Simulation summary

1. orthorhombic NbTiSe$_{4}$ (space group Cmmm): HSE12 density of states within about 0.2 eV of the Fermi level 0.342 states/eV per atom
2. triclinic C$_{8}$H$_{12}$S$_{4}$ (space group P$\bar{1}$): HSE06+D3 computed smallest direct gap 2.803 eV
3. AlB2-type U$_{2}$Ti: GGA-PBEsol density of states within about 0.2 eV of the Fermi level 1.419 states/eV per atom, mean Fermi velocity 2.243 10⁵ m/s
4. cubic Pt$_{7}$Cu (space group Fm$\bar{3}$m), ε$_{biax}$ = +3% in the (001) plane: rMS-RPBEl computed band gap 0.0 eV
5. TaFe4Zn (space group F-43m): SOGGA11 density of states within about 0.2 eV of the Fermi level 0.813 states/eV per atom, spin polarisation near the Fermi level 1.42 %, largest spin moment on one atom 1.568 μB
6. tetragonal EuSrTi$_{2}$O$_{6}$ (space group I$\bar{4}$2m), under an applied pressure of 4 GPa: rMS-RPBEl density of states within about 0.2 eV of the Fermi level 0.934 states/eV per atom, spin polarisation near the Fermi level 91.56 %, largest spin moment on one atom 6.472 μB
7. rhombohedral MgAl$_{10}$O$_{16}$ (space group R3m), uniaxially strained by +1.6% along [1$\bar{1}$00]: MS2 computed smallest direct gap 5.148 eV
8. cubic MgHf$_{3}$C (space group Pm$\bar{3}$m): r²SCAN formation energy -0.4 eV per atom
9. orthorhombic TaMoRh$_{8}$ (space group Cmmm), ε$_{biax}$ = -2% in the (001) plane: PET-OMat-S (machine-learned potential) energy relative to the unstrained cell 12.65 meV/atom, mean in-plane stress, positive in tension -7.165 GPa
10. Ba2Ni4Sn3Bi (space group P-4m2): r²SCAN volume 23 Å³ per atom
11. monoclinic Ba$_{3}$Cu$_{2}$P$_{4}$ (space group C2/m): HSE formation energy -0.8 eV per atom
12. tetragonal HfRh$_{6}$Sn (space group P4/mmm): PET-OMat-S (machine-learned potential) shear modulus (Hill average) 90.66 GPa, Young's modulus (Hill average) 236.1 GPa, elastic constant C11 279.3 GPa, elastic constant C12 154.7 GPa, elastic constant C13 164.0 GPa, elastic constant C33 265.8 GPa
13. orthorhombic IrCuAl$_{2}$ (space group Cmme), under an applied pressure of 1.5 GPa: optB88-vdW density of states within about 0.2 eV of the Fermi level 0.084 states/eV per atom
14. orthorhombic Ti$_{2}$W$_{10}$Al$_{3}$Cu (space group Fmm2), ε$_{biax}$ = +4.5% in the (001) plane: GGA-PBEsol density of states within about 0.4 eV of the Fermi level 0.793 states/eV per atom, energy relative to the unstrained cell 86.89 meV/atom, mean in-plane stress, positive in tension 18.93 GPa
15. tetragonal Li$_{3}$In (space group I4/mmm): LDA+SOC density of states within about 0.2 eV of the Fermi level 0.406 states/eV per atom, mean Fermi velocity 8.169 10⁵ m/s
16. trigonal In$_{2}$CuAu$_{3}$Sn$_{3}$ (space group P3m1): HSE (remark: doubtful: it includes the strain energy of another functional's geometry) formation energy -0.1 eV per atom
17. tetragonal Nb$_{4}$Ga$_{3}$ (space group I4/mmm): GGA-PBEsol volume 17 Å³ per atom
18. cubic CaIn$_{3}$ (space group Pm$\bar{3}$m): WC lowest optical phonon at the zone centre (negative if imaginary) 74.29 cm⁻¹
19. rutile VO$_{2}$ (space group P4$_{2}$/mnm), uniaxially strained by -2.25% along [110]: GGA-PBEsol magnetic moment 0.3 μB per atom
20. AlB2NSb2 (space group P3m1): rMS-RPBEl formation energy 0.1 eV per atom
21. YAB (YAl3B4O12) (space group R32), at 16 GPa: GGA-PBEsol volume 8 Å³ per atom; vs experiment: YAl3B4O12 (R32) at ambient pressure: volume = 9.03 Å³/atom (diffraction)
22. Al2Si2P3Br3, sheet: WC (remark: doubtful) electron affinity 3.7 eV
23. orthorhombic Pt$_{2}$Cu$_{7}$ (space group Immm): GGA-PBEsol density 12.53 g/cm³, mean distance to the nearest neighbour 2.506 Å, lattice constant a 2.632 Å, lattice constant b 3.570 Å, lattice constant c 23.54 Å, mean distance from the Pt site to its 11 nearest neighbours 2.657 Å
24. TaS2 (space group R-3m): DFT-LDA volume 18 Å³ per atom; vs experiment: TaS2 (Fmm2): volume = 35.06 Å³/atom (diffraction)